{"compound": "alpha-MnMoO₄", "system": "gap: HSE06, wavelength: 193, period: 100, width: 30, height: 150", "method": "Meep, on r2SCAN+U with the gap of HSE06", "wire-grid extinction ratio at 193 nm [dB]": 38.8, "wire-grid transmittance at 193 nm [%]": 27}
{"compound": "CdZn2Se3", "space_group": "Cc", "method": "r2SCAN", "lattice thermal conductivity in its best direction at 300 K by the Boltzmann equation in r2SCAN [W/(m K)]": 6.58}
{"compound": "orthorhombic YPd₂Ge(101)", "space_group": "#62", "method": "r2SCAN", "surface energy [J/m2]": 1.3}
{"compound": "monoclinic Ag₂SO₃", "space_group": "#14", "method": "HSE06", "calculated least direct gap [eV]": 3.48, "experiment": "optical gap 3.31 eV (powder, UV-vis diffuse reflectance)"}
{"compound": "thortveitite-type Zn₂V₂O₇", "method": "r2SCAN", "calculated band gap [eV]": 2.4}
{"compound": "MAX-phase Ti₂AlN", "method": "r2SCAN", "product of λ and the phonons' mean square energy in r2SCAN, with any correction for spin-orbit coupling [meV²]": 498, "logarithmic mean energy of the phonons that couple in r2SCAN, with any correction for spin-orbit coupling [meV]": 36.0}
{"compound": "monoclinic ErAgW₂O₈", "space_group": "#12", "method": "HSE06", "energy of formation [eV/atom]": -2.3}
{"compound": "monoclinic Sn₃WO₆", "space_group": "#15", "method": "r2SCAN+rVV10, without spin-orbit coupling, over all directions", "mean electron mass [m_e]": 1.55}
{"compound": "bcc Fe", "space_group": "Im-3m", "method": "r2SCAN", "net moment [μB/atom]": 2.6, "experiment": "saturation moment per atom 2.22 μB (magnetization)"}
{"compound": "trigonal K₂PdC₂", "space_group": "#164", "method": "r2SCAN", "bulk modulus [GPa]": 38}
{"compound": "monoclinic Na₄P₂S₆", "space_group": "#12", "method": "a calculation of effective masses (r2SCAN on HSE06's structure, without spin-orbit coupling)", "density-of-states mass of the electrons [mₑ]": 0.73, "density-of-states mass of the holes [mₑ]": 3.02, "mean hole mass [mₑ]": 1.80, "electrons' least distance to the next band, among the states near their edge [eV]": 0.69, "electron mass in the lightest direction [mₑ]": 0.49, "electron mass in the heaviest direction [mₑ]": 1.79}
{"compound": "RuSbS", "space_group": "P21/c", "method": "HSE06", "highest vibration at Γ, without the longitudinal shift, in HSE06 [cm⁻¹]": 429, "scattering efficiency of the strongest Raman line between 150 and 450 cm⁻¹ in HSE06 [10⁻⁹ per cm and steradian]": 3881.4, "scattering efficiency of all the Raman lines between 150 and 450 cm⁻¹, longitudinal ones aside, in HSE06 [10⁻⁹ per cm and steradian]": 13721.1, "share of the strongest Raman line between 150 and 450 cm⁻¹ in the spectrum's area, in HSE06 [%]": 25}
{"compound": "tetragonal ZrTa₂N", "space_group": "#139", "method": "r2SCAN, from the Fermi surface", "mean plasma frequency [eV]": 4.34}
{"compound": "rhombohedral Mg₂Pt₃O₈", "space_group": "#166", "method": "r2SCAN", "volume [Å³/atom]": 12}
{"compound": "monoclinic Mg₂Sn₂As₃P", "space_group": "#5", "method": "r2SCAN", "electrons' distance to the next band at their edge [eV]": 0.67, "holes' least distance to the next band, among the states near their edge [eV]": 0.04, "hole mass in the lightest direction [mₑ]": 0.28, "hole mass in the heaviest direction [mₑ]": 1.29, "distance from the holes' edge to the other spin's [eV]": 0.00, "holes' distance to the next band at their edge [eV]": 0.11}
{"compound": "pyrochlore La₂Hf₂O₇", "method": "HSE06, with a core hole", "range of the O 1s binding energies over the sites in HSE06 [eV]": 0.32}
{"compound": "orthorhombic Lu₂TiO₅", "space_group": "#63", "method": "r2SCAN+rVV10", "volume [Å³/atom]": 14}
{"compound": "monoclinic LaNb₇O₁₂", "space_group": "#14", "method": "a fit to the RPA's screening (on r2SCAN's bands)", "inverse range of the screening [Å⁻¹]": 1.40}
{"compound": "tetragonal NaReO₄", "space_group": "#88", "method": "a fit to the RPA's screening (on r2SCAN's bands)", "inverse range of the screening [Å⁻¹]": 1.37}
{"compound": "In6WO12", "space_group": "R-3", "method": "an optimally tuned hybrid with spin-orbit coupling", "calculated band gap [eV]": 4.1}
{"compound": "tetragonal LuCu₂O₄", "space_group": "#88", "method": "r2SCAN+U", "bulk modulus [GPa]": 182}
{"compound": "tetragonal AgZn₂AlSe₄", "space_group": "#121", "method": "DD-RSH-CAM with spin-orbit coupling", "calculated band gap [eV]": 2.8}
{"compound": "orthorhombic Bi₂SiO₅", "space_group": "#36", "system": "gap: HSE06, wavelength: 248, thickness: 500", "method": "an independent-particle absorption spectrum (r2SCAN, shifted to HSE06's gap)", "calculated height of the onset of absorption above the band gap [eV]": 0.09, "refractive index at 248 nm": 2.64, "birefringence at 248 nm": 0.293}
{"compound": "KBePO4", "space_group": "Pna21", "method": "at 0 K, r2SCAN", "largest clamped Pockels coefficient r [pm/V]": 0.85, "largest clamped n³r over the permittivity along the field [pm/V]": 0.46, "clamped n³r in the best direction [pm/V]": 3.17}
{"compound": "BaCu3Ge2", "space_group": "P6/mmm", "method": "r2SCAN", "bulk modulus [GPa]": 76}
{"compound": "orthorhombic Y₃Au₄Ga₇(011)", "space_group": "#71", "method": "r2SCAN", "surface energy [J/m2]": 1.1}
{"compound": "InAlO3", "space_group": "R-3", "system": "temperature: 300, grain: 20", "method": "r2SCAN", "lattice thermal conductivity in its best direction at 300 K by the Boltzmann equation in r2SCAN [W/(m K)]": 14.47, "mean lattice thermal conductivity with one isotope of each element at 300 K by the Boltzmann equation in r2SCAN [W/(m K)]": 13.35, "share of the heat-carrying phonons' scattering that is by four-phonon collisions at 300 K by the Boltzmann equation in r2SCAN [%]": 3.3, "free path beyond which half of the heat is carried at 300 K by the Boltzmann equation in r2SCAN [nm]": 97.4, "lattice thermal conductivity along a at 300 K by the Boltzmann equation in r2SCAN [W/(m K)]": 12.77, "lattice thermal conductivity along b at 300 K by the Boltzmann equation in r2SCAN [W/(m K)]": 12.77}
{"compound": "trigonal BiTiRuO₆(112̄2)", "space_group": "#149", "method": "r2SCAN", "surface energy [J/m2]": 0.7}
{"compound": "tetragonal CuZn₂AlTe₄", "space_group": "#121", "method": "r2SCAN", "lattice thermal conductivity along a at 300 K by the Boltzmann equation in r2SCAN [W/(m K)]": 11.34, "lattice thermal conductivity along b at 300 K by the Boltzmann equation in r2SCAN [W/(m K)]": 11.34, "lattice thermal conductivity along c at 300 K by the Boltzmann equation in r2SCAN [W/(m K)]": 11.22, "free path beyond which half of the heat is carried at 300 K by the Boltzmann equation in r2SCAN [nm]": 204.9, "mean lattice thermal conductivity with one isotope of each element at 300 K by the Boltzmann equation in r2SCAN [W/(m K)]": 11.59, "share of the heat-carrying phonons' scattering that is by four-phonon collisions at 300 K by the Boltzmann equation in r2SCAN [%]": 15.0}
{"compound": "rhombohedral Tb₂H₄Se", "space_group": "#166", "method": "HSE06", "remark": "4f levels left out", "calculated band gap [eV]": 1.9}
{"compound": "SrCuScSe3", "space_group": "Cmcm", "method": "r2SCAN", "electron-phonon coupling λ with 0.1 holes per atom in r2SCAN": 0.20, "logarithmic mean energy of the phonons that couple with 0.1 holes per atom in r2SCAN [meV]": 12.2, "superconducting temperature by anisotropic theory with 0.1 holes per atom in r2SCAN [K]": 0.0, "superconducting temperature with 0.1 holes per atom in r2SCAN [K]": 0.0}
{"compound": "monoclinic Rb₂Mg₂S₃", "space_group": "#12", "method": "strained cells' stresses (r2SCAN)", "longitudinal modulus, as AMSET was given it [GPa]": 49}